C24H10F24N10Rh2 (P-1): calculated and measured properties

Volume
- calculated, rVV10: 12.04 Å³/atom
- calculated, SevenNet-l3i5+D3(BJ) (machine-learned potential): 12.41 Å³/atom
- experiment: 12.58 Å³/atom (100 K, diffraction)